Computed values

CuSb3Zr5 [P63/mcm]; r2SCAN; interband part of Im ε(ω) at a photon energy of 3 eV 13; interband part of Im ε(ω) at a photon energy of 5 eV 13
C5H16ClN2O4PPd [P-1]; r2SCAN+rVV10; E_hull 131 meV/atom; atomization energy per atom 4.13 eV/atom; density ρ 2.04 g/cm3
AgGaMg2S4 [I-42m]; r2SCAN; occupied S 3p band center relative to the valence band maximum -2.36 eV
AuGaMg2 [P4/mmm]; r2SCAN (remark: metallic, and in good metals electrons carry most of the heat); bulk-to-shear modulus ratio 3.06; vl 3.72 km/s; transverse elastic wave velocity vt 1.78 km/s; average sound velocity 2.00 km/s; θ_Debye 227 K; κ_min 0.59 W/mK
CrRu2Ir5 [Fmm2]; r2SCAN; ΔHf -0.12 eV/atom
InNSc2 [R-3m]; r2SCAN (remark: metallic, and in good metals electrons carry most of the heat); carrier thermal conductivity at 300 K according to the Wiedemann–Franz law 37 W/mK; bulk-to-shear modulus ratio 1.48; vl 6.22 km/s; transverse elastic wave velocity vt 3.70 km/s; average sound velocity 4.10 km/s; θ_Debye 474 K; κ_min 1.1 W/mK
CoKNp2S4 [Cmcm]; r2SCAN; E_hull 41 meV/atom; atomization energy per atom 4.96 eV/atom; density ρ 6.03 g/cm3; formation energy per atom including spin-orbit coupling -1.648 eV/atom
monoclinic RbTaO3 [C2/m]; r2SCAN; me* (DOS) 4.7 m0; effective DOS Nc (T = 300 K) 2.5e+20 cm⁻³; CB1–CB2 separation 0.46 eV; hole mass 11 m0; valence band DOS mass 13 m0; effective density of states in the valence band at 300 K 1.2e+21 cm⁻³
Cu4Se6Tl3U [P21/c]; r2SCAN; calculated band-gap energy 0.62 eV
B4NiRh4Y2 [Fmmm]; r2SCAN; average Y Bader charge 1.76 e; average Ni Bader charge -0.26 e; average Rh Bader charge -0.59 e; average B Bader charge -0.23 e
I6Na2Te [R-3]; r2SCAN+rVV10; valence-band separation Ev1 − Ev2 0.07 eV
Ge2O7Y2 [P-1]; r2SCAN; average Bader volume of Y 12.5 Å^3; average Bader volume of Ge 7.8 Å^3; average Bader volume of O 14.4 Å^3
AlSe8Ti4 [F-43m]; r2SCAN; logarithmic derivative of the magnetic moment with respect to volume 0.65; bulk modulus 59.4 GPa
BaPd3Ge [Imma]; r2SCAN; germanium 4p occupation number per atom 3.1; mean energy of the filled germanium 4p states measured from the Fermi level -3.19 eV
Al4C4Ce [I4/m]; r2SCAN; effective hole mass parallel to the ab plane 1.1 m0; c-axis hole mass mh,c 4.9 m0
Hf3Se8Zr [R-3m]; r2SCAN + spin-orbit coupling; ΔSO 0.51 eV; energy separation of the spin-split valence bands 0.00 meV; valence-band spin-splitting coefficient α 0.00 eV Å; spin-splitting energy ΔE (CB) 0.00 meV; conduction-band spin-splitting coefficient α 0.00 eV Å
CoFe2Sn [F-43m]; r2SCAN; average Bader volume of Fe 12.0 Å^3; average Bader volume of Co 12.7 Å^3; average Bader volume of Sn 16.5 Å^3
BiFSrZn [P4/nmm]; r2SCAN; atomic volume 22.8 A^3/atom
Sc3Zn [Imma]; r2SCAN; magnetic ordering (Curie) temperature 58 K; mean-field ordering temperature 83 K; paramagnetic Curie temperature θp 83 K; spin wave (SW) bandwidth WSW 251 meV
MgS4SnTl2 [I-42m]; r2SCAN+rVV10; atomic volume 24.9 A^3/atom
Na3NdTe6Tm2 [C2/m]; r2SCAN+rVV10 shifted to the HSE06 gap (remark: 4f levels left out); calculated energy difference ΔE (absorption onset minus band gap) 1.05 eV; photon energy at which the direct absorption coefficient reaches 10 μm⁻¹ 2.93 eV; direct-transition absorption coefficient α(589 nm) 0.00 per μm; ideal solar cell efficiency for a 0.5 μm thick absorber with direct absorption only 4.6 %
LaLi3Te3 [R-3]; r2SCAN+rVV10 shifted to the HSE06 gap; real part of the refractive index at 589 nm with the electric field perpendicular to c 2.66; n (E ∥ c, λ = 589 nm) 2.70
MnAgAu4Al2 [R-3m]; r2SCAN; magnetic moment 0.00 μB per atom
Cu3Sn [I4/mmm]; r2SCAN; modulus of rigidity 42.3 GPa; elastic modulus 114 GPa; Poisson's ratio σ 0.35; density ρ 9.17 g/cm3; bulk modulus 127 GPa; Ranganathan–Ostoja-Starzewski anisotropy index 0.81 [expt.: Cu3Sn (Pmmn): shear modulus = 41.69 GPa (293 K, from Young's modulus and Poisson's ratio measured in compression), bulk modulus = 113.8 GPa (ultrasonic pulse-echo); Cu3Sn (phase not stated): Young's modulus = 141 GPa (intermetallic grain in 78Bi-14Cu-8Sn solder, nanoindentation), Poisson's ratio = 0.3 (296 K), density = 8.9 g/cm³ (298 K)]
Zr5O2 [C2/c]; r2SCAN; interband part of Im ε(ω) at a photon energy of 0.5 eV 52; interband part of Im ε(ω) at a photon energy of 0.75 eV 43; interband part of Im ε(ω) at a photon energy of 1 eV 37; interband part of Im ε(ω) at a photon energy of 1.25 eV 27; interband part of Im ε(ω) at a photon energy of 1.5 eV 21; interband part of Im ε(ω) at a photon energy of 2 eV 19
MnSiTa [P-62m]; r2SCAN; ρ × λ (worst axis) 38.8 ×10⁻¹⁶ Ω m²
C10H9N3O2S2 [P-1]; r2SCAN+rVV10; average Bader volume of C 9.0 Å^3; average Bader volume of H 5.6 Å^3; average Bader volume of O 16.1 Å^3; average Bader volume of N 13.2 Å^3; average Bader volume of S 28.7 Å^3
Ca2Pd6Sb [C2/m]; r2SCAN; Sb quadrupolar coupling constant CQ (absolute value) 163 MHz; frequency of the uppermost Sb NQR line 47.2 MHz
Na4SSe [P4/mmm]; r2SCAN shifted to the HSE06 gap; photon energy at which the direct absorption coefficient reaches 1 μm⁻¹ 3.22 eV; calculated energy difference ΔE (absorption onset minus band gap) 0.02 eV; photon energy at which the direct absorption coefficient reaches 10 μm⁻¹ 4.03 eV; direct-transition absorption coefficient α(589 nm) 0.00 per μm; ideal solar cell efficiency for a 0.5 μm thick absorber with direct absorption only 2.7 %
PbAs2O6 [P-31m]; r2SCAN; me* (DOS) 0.38 m0; effective DOS Nc (T = 300 K) 5.8e+18 cm⁻³; CB1–CB2 separation 2.07 eV; hole mass 0.65 m0; valence band DOS mass 1.1 m0; effective density of states in the valence band at 300 K 2.9e+19 cm⁻³
LaCuHf2N4 [Cmcm]; r2SCAN; pressure derivative of the band gap -14.4 meV/GPa; calculated V(dE_g/dV) 2.95 eV; calculated hydrostatic deformation potential of the lowest direct gap (dE/d ln V) 2.31 eV; bulk modulus 204 GPa
Au5Ba6Bi [Immm]; r2SCAN; barium 5p occupation number per atom 6.0; mean energy of the filled barium 5p states measured from the Fermi level -14.34 eV; gold 5d occupation number per atom 9.9; mean energy of the filled gold 5d states measured from the Fermi level -4.44 eV; bismuth 6s occupation number per atom 1.9; mean energy of the filled bismuth 6s states measured from the Fermi level -10.38 eV